Computed values

| Formula | Space group | Case | experiment | Functional | Remark | Result |
|---|---|---|---|---|---|---|
| CoNi2Al3 | P-3m1, no. 164 | Ga substituting for Co (GaCo), on 1 of 6 sublattice sites | - | GGA-PBEsol | - | ΔE_sub 1.4 eV |
| fluorite-type cobalt disilicide(111) surface | - | 15.5-Å-thick slab | - | GGA-PBE | - | average nearest-neighbor distance 2.314 Å; slab thickness between the outermost nuclei 13.77 Å; smallest interatomic separation 2.294 Å |
| 3R-ZrCl2 | R3m | sheet, 1 layer | - | PBE+D3(BJ) | - | E_vac − E_CBM 3.0 eV |
| Ga2TeSe | P3m1, no. 156 | Bi substituting for Te (BiTe) (site 2 of 2), on 1 of 8 sublattice sites | - | PBE+D3(BJ) | doubtful | total spin moment ms of the cell 0.444 Bohr magnetons; highest spin magnetic moment among all atomic sites 0.081 Bohr magnetons |
| ZrTiN2 | Pmmn, no. 59 | - | - | r2SCAN+rVV10 | - | DOS within ~0.4 eV of EF 0.356 states/eV per atom |
| γ-GaSe | R3m | sheet, 2 layers | GaSe (phase not stated): electron affinity 3.35 eV | rVV10 | - | E_vac − E_CBM 4.5 eV |
| WSiC2(11-20) surface | R3m, no. 160 | 9.3-Å-thick slab | - | DFT-LDA | - | work function φ 4.9 eV |
| SnSiO4 | C2221, no. 20 | neutral O vacancy (VO) (site 2 of 2), 24-atom cell, chemical potentials of the pure elements | - | r2SCAN meta-GGA | - | energy of formation 3.7 eV |
| Li2O | Fm-3m | neutral Li vacancy, 48-atom cell, Li-rich | - | r2SCAN+rVV10 | doubtful: it includes the strain energy of another functional's geometry | energy of formation 4.1 eV |
| half-Heusler MgPtSb | F-43m | (110) surface, 11.2 Å film | - | GGA-PBE | - | work function φ 4.3 eV |
| CdV2O6 (cadmium metavanadate) | C2/m, no. 12 | (010) surface plane, 5.4-Å-thick slab | - | PBE+D2 | doubtful: it includes the strain energy of another functional's geometry | E_surf 0.5 J/m2 |
| GaNbO4 | I-4m2 | (100) surface, 5.7 Å film | - | GGA-PBEsol | - | average nearest-neighbor distance 1.885 Å; slab thickness between the outermost nuclei 4.699 Å; smallest interatomic separation 1.815 Å |
| MgZnF4 | Cmmm, no. 65 | neutral F vacancy (VF) (next to 2 Mg and 1 Zn), -2% equibiaxial strain parallel to (001) ({001} of the underlying tetragonal lattice), 24-atom simulation cell, pure elements as reservoirs | - | PBE+D3 | doubtful: a missing or small moment may come from starting with too little spin, or none | energy of formation 6.4 eV |
| L12 Pd3Fe | - | - | ordered moment 3 μB (for Fe, neutron diffraction) | LDA (VWN) | - | DOS within ~0.4 eV of EF 1.088 states/eV per atom; spin polarization ratio near the Fermi energy -44.80 %; highest spin magnetic moment among all atomic sites 3.263 Bohr magnetons |
| KLiMnO2 | C2/m | neutral Li vacancy, 30-atom cell, from the pure elements | - | RPBE | doubtful: it includes the strain energy of another functional's geometry | energy of formation 1.0 eV |
| TlBiS2 (thallium bismuth sulfide) | R-3m, no. 166 | neutral Bi vacancy (VBi), 28-atom supercell at +1.5% equibiaxial strain parallel to (0001), pure elements as reservoirs | - | r2SCAN meta-GGA | doubtful: it includes the strain energy of another functional's geometry | energy of formation 3.7 eV |
| bcc gold(111) surface | - | 8.4-Å-thick slab | - | PBE+D3 | - | DOS within ~0.2 eV of EF 0.371 states/eV per atom |
| rock-salt HfC | Fm-3m | (001) surface, 11.5 Å film | HfC (phase not stated): mean surface energy 2.13 J/m² (1723 K, multiphase equilibrium) | vdW-DF2 | doubtful: it includes the strain energy of another functional's geometry | E_surf 1.5 J/m2 |
| tetradymite-type Sb2SeTe2 | R-3m, no. 166 | freestanding sheet, 2L | - | HSE03 | - | E_vac − E_CBM 4.3 eV |
| β-mercuric sulfide(110) surface | - | 16.6-Å-thick slab | - | LAK | doubtful: it includes the strain energy of another functional's geometry | E_surf 0.3 J/m2 |
| SrCdZnAs2 | P3m1, no. 156 | - | - | GLLB-SC | - | average electron effective mass 0.12 mₑ |
| Co2NiSi6 | P-3m1 | (11-20) surface, 3.8 Å film | - | GGA-PBEsol | - | average nearest-neighbor distance 2.275 Å; slab thickness between the outermost nuclei 2.091 Å; smallest interatomic separation 2.256 Å |
| NaC (sodium carbide) | I41/acd, no. 142 | (110) surface plane, 11.8-Å-thick slab | - | GGA-PBEsol | - | E_vac − E_CBM 1.8 eV |
| tetragonal silicon disulfide | I-42d, no. 122 | - | SiS2 (Ibam): formation enthalpy -250.6 kJ/mol, or -0.8658 eV/atom (298 K) | GGA-PBE | doubtful: it includes the strain energy of another functional's geometry | ΔHf -0.6 eV/atom |
| NbWSe4 | P-6m2, no. 187 | As substituting for Se (AsSe) (next to 3 Nb), on 1 of 16 sublattice sites | - | PBE+D3(BJ) | - | DOS within ~0.4 eV of EF 0.435 states/eV per atom |
| hexagonal lithium phosphide(11-20) surface | - | 8.5-Å-thick slab | - | SevenNet-l3i5+D3(BJ) (machine-learned potential) | - | E_surf 1.2 J/m2 |
| L12 MnPt3 | Pm-3m | (111) surface, 4.5 Å film | - | r2SCAN meta-GGA | - | spin polarization ratio near the Fermi energy -6.78 %; highest spin magnetic moment among all atomic sites 4.273 Bohr magnetons |
| In2AsSb(11-20) surface | P3m1, no. 156 | 4.4-Å-thick slab | - | CHGNet 0.3.0 (machine-learned potential) | - | E_surf 0.1 J/m2 |
| Y2InCu | P4/mmm, no. 123 | - | - | SevenNet-l3i5 (machine-learned potential) | - | bulk modulus B 65 GPa |
| SnIrO4(110) surface | I41md, no. 109 | 4.6-Å-thick slab | - | GGA-PBE | - | DOS within ~0.2 eV of EF 0.774 states/eV per atom |
| c-silicon(110) surface | - | film thickness: 3.8 Å, termination: H | - | DFT-LDA | - | E_vac − E_VBM 5.2 eV |
| MgO | - | (0001) film, about 11 Å thick, with Ni for the outermost Mg | - | MS2 | - | magnetic moment per atom 0.4 μB/atom |